Calculated properties

According to HSE06, MoSb14O24 [P1, no. 1] has a calculated least direct gap of 4.17 eV, a density of 4.77 g/cm³ and an energy above competing phases of 44 meV/atom.

According to HSE06, Mg5P3O12F [P63/m, no. 176] has a calculated least direct gap of 7.35 eV.

According to HSE06, CeSr6O8 [Fm-3m, no. 225] has a calculated least direct gap of 4.76 eV, a density of 4.88 g/cm³ and an energy above competing phases of 27 meV/atom.

According to HSE06, Mo2Ba3O9 [R-3c, no. 167] has a calculated least direct gap of 4.27 eV.

At the HSE06 level, wurtzite-stannite CdCu2GeS4 [Pmn21, no. 31] shows a calculated least direct gap of 1.68 eV and a calculated band gap with spin-orbit coupling of 1.67 eV. When it is measured, the band gap is 2.05 eV (orthorhombic wurtzite-like, quoted from earlier experiment) and the band gap is 2.05 eV (orthorhombic).

At the HSE06 level, ordered Mg0.6Hg0.4Se [I-4m2, no. 119] shows a calculated least direct gap of 1.41 eV and a calculated band gap with spin-orbit coupling of 1.31 eV.

At the HSE06+D3 level, Ga2GeTe [I-42d, no. 122] shows a calculated least direct gap of 1.27 eV, a density of 5.51 g/cm³ and an energy above competing phases of -8 meV/atom.

According to HSE06, AlGa2N3 [Cmc21, no. 36] has a calculated least direct gap of 4.02 eV, a density of 5.23 g/cm³ and an energy above competing phases of 2 meV/atom. Experiment gives AlGa2N3 (alloy, P63mc) a band gap of 4.09 eV (film, photoluminescence peak).

At the r2SCAN+D4 level, TiOBr [Pmmn, no. 59] shows a calculated least direct gap of 0.35 eV. Experimentally, it has a band gap of 2.0 eV (single crystal, transmittance edge).

According to HSE06, monazite-type CaSO4 has a calculated least direct gap of 8.21 eV.

At the HSE06 level, beta-GaNaO2 shows a calculated least direct gap of 4.69 eV.

According to HSE06, BaSF [C2/m, no. 12] has a calculated least direct gap of 3.68 eV. Measurements on BaSF (C2/m) find a band gap of 2.7 eV (optical reflectance).

At the HSE06 level, Tl2Cu2SnTe4 [Fmm2] shows a calculated least direct gap of 0.99 eV, a density of 7.33 g/cm³ and an energy above competing phases of 10 meV/atom.

According to HSE06, AlZn2AgS4 [I-42m, no. 121] has a calculated least direct gap of 3.04 eV, a calculated band gap with spin-orbit coupling of 3.03 eV, a density of 3.96 g/cm³ and an energy above competing phases of 11 meV/atom.

At the HSE06 level, rutile-type PdF2 shows a calculated least direct gap of 3.20 eV, a density of 5.62 g/cm³ and an energy above competing phases of -168 meV/atom. Experimentally, it has a density of 5.76 g/cm³ (tetragonal, 298 K).

According to HSE06+D3, GeTe2 [I-42d] has a calculated least direct gap of 1.00 eV, a calculated band gap with spin-orbit coupling of 0.10 eV, a density of 5.86 g/cm³ and an energy above competing phases of 53 meV/atom. As measured, GeTe2 (phase not stated) has an optical gap of 0.84 eV (film, annealed at 60 °C, partly crystallised, Tauc plot).

At the HSE06 level, SrGe2O5 [Pbam, no. 55] shows a calculated least direct gap of 4.24 eV.

At the r2SCANh level, LiNO3 [R-3c, no. 167] shows a calculated least direct gap of 5.17 eV, a density of 2.44 g/cm³ and an energy above competing phases of -264 meV/atom. Measurements on it find a density of 2.38 g/cm³ (hexagonal).

At the HSE06 level, K3BS3 [P21/c, no. 14] shows a calculated least direct gap of 3.85 eV, a density of 1.94 g/cm³ and an energy above competing phases of -93 meV/atom.

According to r2SCANh, GaAs3O6 [Cmc21, no. 36] has a calculated least direct gap of 4.58 eV, a calculated band gap with spin-orbit coupling of 4.33 eV, a density of 4.18 g/cm³ and an energy above competing phases of 206 meV/atom.

At the HSE06 level, CuLuBa2O4 [P4/mmm, no. 123] shows a calculated least direct gap of 3.38 eV and a calculated band gap with spin-orbit coupling of 3.12 eV.

At the HSE06 level, LaI3O9 [Cc, no. 9] shows a calculated least direct gap of 4.66 eV and a calculated band gap with spin-orbit coupling of 4.54 eV.

According to HSE06, pyrochlore Ti2Y2O7 [Fd-3m, no. 227] has a calculated least direct gap of 4.56 eV, a density of 5.02 g/cm³ and an energy above competing phases of -5 meV/atom. Experiment gives Ti2Y2O7 (Fd-3m) a density of 5030 kg/m³.

According to HSE06, ZnLaCsTe3 [Cmcm, no. 63] has a calculated least direct gap of 2.32 eV. When it is measured, the band gap is 2.12 eV (orthorhombic, approximate).